## orthorhombic V₃AsN [Cmcm], (1 1 0) slab, 11.7 Å thick layer
optB88-vdW results
electron work function: 3.92 eV

## tetragonal MgLaYAg [P4mm], (1 1 0) slab, 7.9 Å thick layer
DFT-r2SCAN results
electron work function: 3.29 eV

## monoclinic Zn₂Ga₂Al₃ [C2/m], (1 0 0) slab, 22.8 Å thick layer
DFT-PBEsol results
electron work function: 4.27 eV

## hexagonal V₄ZnGeC₂ [P-6m2], (11-20) slab, 4.4 Å thick layer
DFT (LDA) results
electron work function: 4.01 eV

## orthorhombic NbVMo₃ [Cmcm], (0 1 0) slab, 15.6 Å thick layer
r2SCAN+rVV10 results
electron work function: 3.88 eV

## orthorhombic PtTe₅ [Cmmm], (1 0 0) slab, 8.2 Å thick layer
HSE12 results
remark: doubtful
electron work function: 4.87 eV

## hexagonal Mg₃La₃PdIn₂ [P-62m], (10-10) slab, 13.2 Å thick layer
BEEF-vdW results
electron work function: 3.18 eV

## monoclinic Y₂Ni₂Cu₃ [C2/m], (1 0 0) slab, 4.4 Å thick layer
BEEF-vdW results
electron work function: 3.19 eV

## MnCoGe [Pnma], (001) surface, 3.5 Å film
DFT-PBEsol results
electron work function: 4.47 eV

## ScAgGa, (100) film, t_film ≈ 9 Å, surface ∥ parent {11-20}_hex, Pd replacing the outermost Ag
DFT-HSE06 results
electron work function: 4.33 eV

## hexagonal Zr₂VFe₃ [P6₃/mmc], (10-10) slab, 4.3 Å thick layer
DFT-PBEsol results
remark: doubtful
electron work function: 3.55 eV

## MnNi2Zn [I4/mmm], (100) surface, 5.6 Å film
DFT-PBEsol results
electron work function: 4.59 eV

## ZrTiSe₂Te₂, neutral Te antisite on the Se site (TeSe) in a sheet, 36-atom host supercell
HSE12 results
remark: doubtful: this k-mesh is coarse for a metal
electron work function: 4.97 eV

## SrAuP, (100) film, thickness: approx. 8 Å, indexing: ordered cell, substitution: Cu for outermost Au
DFT-PBEsol results
electron work function: 3.01 eV

## tetragonal TiPdAu [I4mm], (1 0 0) slab, 8.3 Å thick layer
DFT-r2SCAN results
electron work function: 4.25 eV

## monoclinic Ti₃VC₂N₂ [C2/m], (0 1 0) slab, 7.5 Å thick layer
DFT-PBEsol results
electron work function: 3.69 eV

## tetragonal TaPt₈ [I4/mmm], (1 1 0) slab, 5.9 Å thick layer
BEEF-vdW results
electron work function: 5.61 eV

## Ni₂Ga₂Al, (11-20) film, thickness: approx. 8 Å, indexing: ordered cell, substitution: In for outermost Al
DFT (LDA) results
electron work function: 4.75 eV

## orthorhombic CuPSe [Pnma], (0 0 1) slab, 10.7 Å thick layer
rev-vdW-DF2 results
electron work function: 5.25 eV

## triclinic Pd₅Au₄Ag₂ [P-1], (1 0 0) slab, 14.3 Å thick layer
DFT (LDA) results
electron work function: 5.22 eV

## Zr2RuPd [P4/mmm], (110) surface, 9.1 Å film
DFT-r2SCAN results
electron work function: 3.97 eV

## orthorhombic Ni₂SnSb [Pbcm], (0 1 0) slab, 10.2 Å thick layer
DFT-PBEsol results
electron work function: 4.50 eV

## AgCu2GaS4 [Pmn21], (010) surface, 12.7 Å film
DFT-PBEsol results
electron work function: 5.58 eV

## D024 TiPt3 [P63/mmc], (0001) surface, 11.2 Å film
DFT-PBEsol results
electron work function: 5.32 eV
measured: TiPt3 (Pm-3m): work function = 5.02 eV (single crystal, (111) face, ultraviolet photoelectron spectroscopy)